HISS run on PdIr (R-3m) finished: calculated electronic band gap = 0.00 eV
PBEsol run on ThLi2GeSe3S (Pm) finished: K0 = 43 GPa
HSE06+D3 run on TiAs2S6 (R3), +1.5% biaxial strain in the (0001) plane finished: unit-cell edge length a = 6.282 Å, lattice parameter c = 19.88 Å, ρ = 2.861 g/cm^3, mean distance to the closest neighbouring atom = 2.200 Å, min. As–1NN distance = 2.169 Å, longest center-to-vertex distance in the As coordination polyhedron = 2.346 Å
PET-OMat-S (machine-learned potential) run on Ba2TeCl2 (P-3m1) (remark: without LO-TO splitting) finished: ω_max(Γ) = 149 cm^-1
HSE06 run on HfSi2GeO8 (Cmm2) finished: ΔEf = -2.56 eV per atom
HSE12s run on Ni2PtMo (Pmm2) finished: calculated electronic band gap = 0.00 eV
optB86b-vdW run on Sb2S2Se (R-3m), -2.25% biaxial strain in the (0001) plane finished: calculated lowest direct band-gap energy E_dir = 0.413 eV [observed: Sb2S2Se (alloy, Pnma): band gap 1.42 eV (film, optical transmission)]
PBEsol run on L12 Pd3V, +2.4% biaxial strain in the (111) plane (remark: not the ground state) finished: net magnetization = 0.31 μB per atom
r²SCAN+D3(BJ) run on PtHf2S5Se (P3m1), +2% uniaxial strain along [1-100], other dimensions held finished: mean distance to the closest neighbouring atom = 2.506 Å, min. Se–1NN distance = 2.653 Å, longest center-to-vertex distance in the Se coordination polyhedron = 2.671 Å
r2SCAN run on CuRh2Nb (P4/mmm), on the lattice of ZrRh2Cu finished: calculated electronic band gap = 0.00 eV
PBEsol run on BiBa2SbO6 (R-3), +1% biaxial strain in the (0001) plane finished: calculated lowest direct band-gap energy E_dir = 2.668 eV
r2SCAN run on BaSrAg2P2 (P-3m1), -2.4% biaxial strain in the (0001) plane finished: unit-cell edge length a = 4.348 Å, lattice parameter c = 8.773 Å, ρ = 5.811 g/cm^3, mean distance to the closest neighbouring atom = 2.782 Å, min. Ba–1NN distance = 3.396 Å, longest center-to-vertex distance in the Ba coordination polyhedron = 3.415 Å